First-principles data

1. MnFe<sub>4</sub> [R-3m, no. 166]: revTPSS (remark: doubtful) calculated band gap 0.0 eV
2. HgHF [F-43m, no. 216]: GW (G₀W₀@PBE) calculated band gap 1.2 eV
3. ordered Ge<sub>0.125</sub>Si<sub>0.875</sub> [Amm2, no. 38], (100) in-plane biaxial strain of -0.5%: PBE0 calculated band gap 1.8 eV
4. YAl2N3 [P-3m1]: PBE+D2 calculated band gap 1.3 eV
5. Li<sub>2</sub>NbPO<sub>6</sub> [R3, no. 146], same cell size and shape as Li<sub>2</sub>NbAsO<sub>6</sub>: LDA calculated band gap 2.6 eV
6. Mg2SSe [R-3m]: HSE06@PBE calculated band gap 2.9 eV
7. GeSi<sub>4</sub>C<sub>4</sub>Sn [Imm2, no. 44]: PBEsol calculated band gap 0.0 eV
8. manganese(II) iodide (MnI<sub>2</sub>), two-dimensional (2D) nanosheet: PBEsol (remark: not the ground state) calculated band gap 0.9 eV
9. Ru<sub>3</sub>WO<sub>8</sub> [R-3, no. 148], (0001) in-plane biaxial strain of +2.4%: PBE calculated band gap 0.0 eV
10. LaLu2AlO6 [Pmn21]: HSE06 calculated band gap 5.2 eV
11. bismuth tellurochloride (BiTeCl) [P6<sub>3</sub>mc, no. 186], (0001) in-plane biaxial strain of +4.5%: HSE06@PBE calculated band gap 1.3 eV [expt.: unstrained BiTeCl (polar hexagonal layered, P63mc): band gap 0.7 eV (optical spectroscopy)]
12. WSnS<sub>2</sub>Se<sub>2</sub> [P-6m2, no. 187]: LDA calculated band gap 0.0 eV